First-principles data

formula  symmetry  case  functional  remark  result  experiment
AlIn3P2AsSb  Pm  -  DFT-r2SCAN  -  calculated gap between filled and empty levels 0.083 eV  -
ordered In0.5Ga0.25Al0.25P (11-20) surface  P3m1  6.1 Å film  DFT-PBEsol  -  electron affinity 4.38 eV  -
Al2AsSb  P3m1  (11-20) surface, 8.4 Å film  DFT-PBEsol  -  calculated smallest direct gap 1.287 eV  -
B1 NaBr  -  -  PET-OMat-S (machine-learned potential)  -  volume 27.5 Å³ per atom  volume = 26.65 Å³/atom (305 K, diffraction)
ordered Si$_{1.5}$Ge$_{0.5}$C  C222$_1$, orthorhombic  -  DFT-PBEsol  doubtful: the gap is so narrow that the bands may be inverted  hole mass (harmonic mean over directions) 0.361 m_e  -
ordered WS$_{1.25}$Te$_{0.75}$  Cm, monoclinic  Ta dopant on a W site (next to 5 S and 1 Te), 1 in 8  r²SCAN+D3(BJ)  -  substitution energy -1.12 eV  -
NiCoSi$_2$  Pmm2, orthorhombic  (110) face, 6.5 Å film  DFT-PBEsol  -  density of states within about 0.2 eV of the Fermi level 0.606 states/eV per atom; spin polarisation near the Fermi level -1.41 %; largest spin moment on one atom 0.099 μB  -
WMo$_2$O$_9$  P$\bar{3}$m1, trigonal  -  LAK  doubtful: it includes the strain energy of another functional's geometry  formation energy -2.16 eV per atom  -
PdSe$_2$  Pbca, orthorhombic  As dopant on a Se site, 1 in 16  r²SCAN+rVV10  -  density of states within about 0.4 eV of the Fermi level 0.524 states/eV per atom  -
TaZrC$_2$  R$\bar{3}$m, rhombohedral  neutral interstitial H, 28-atom cell, from the pure elements  DFT (LDA)  -  formation energy 1.09 eV  -
AlV$_2$C MAX phase  P6$_3$/mmc, hexagonal  -  DFT-PBE  -  density of states within about 0.2 eV of the Fermi level 0.548 states/eV per atom  -
BaSeS  Cc, monoclinic  (010) face, 9.6 Å film  PBE+D3  -  electron affinity 2.94 eV  -
FePt2Ni2  R-3m  (10-11) surface, 6.9 Å film  DFT-PBEsol  -  density of states within about 0.2 eV of the Fermi level 1.443 states/eV per atom; spin polarisation near the Fermi level -39.40 %; largest spin moment on one atom 2.776 μB  -
Ge$_2$SbScSe$_5$  P3m1, trigonal  2D sheet, 1 layer  r²SCAN+rVV10  doubtful  electron affinity 4.12 eV  -
ordered Cd$_{0.5}$Zn$_{0.5}$Te  R3m, rhombohedral  (11$\bar{2}$0) face, 6.8 Å film  DFT-PBE  -  surface energy 0.22 J/m²  -
rutile VO2  P42/mnm  (001) surface, 5.6 Å film  DFT (LDA)  -  magnetic moment 0.33 μB per atom  -
SnNaN  P6$_3$mc, hexagonal  (11$\bar{2}$0) face, 6.6 Å film  HSE06@PBE  -  ionization energy 3.89 eV  -
rock-salt TiC  -  N dopant on a C site, 1 in 16  DFT-PBEsol  -  density of states within about 0.4 eV of the Fermi level 0.172 states/eV per atom  -
In$_2$S$_3$  R$\bar{3}$m, rhombohedral  -  PET-OMat-S+D3(BJ) (machine-learned potential)  -  volume 22.1 Å³ per atom  In2S3 (R-3c): volume = 21.83 Å³/atom (diffraction)
Ga2PAs  C2/m  (110) surface, 7.6 Å film  PET-OMat-S (machine-learned potential)  -  surface energy 0.70 J/m²  -
rutile TiO2  P42/mnm  (001) surface, 5.9 Å film  revPBE  -  ionization energy 6.67 eV  ionisation energy = 7.57 eV (single crystal, (001) face, UPS work function plus XPS valence-band edge)
ZnSe  -  (110) face, 6.0 Å film  rev-vdW-DF2  -  electron affinity 3.93 eV  electron affinity = 4.12 eV ((110) face, photoemission ionisation energy minus band gap)
VTi$_2$HfO$_8$  P2/m, monoclinic  neutral O vacancy (next to 2 Ti and 1 V), 24-atom cell  WC  -  net spin moment of the cell 4 μB; largest spin moment on one atom 1.686 μB  -
CsOs2O6  I41/amd  C substituting for O, 1 in 24  DFT-PBEsol  -  substitution energy 3.99 eV  -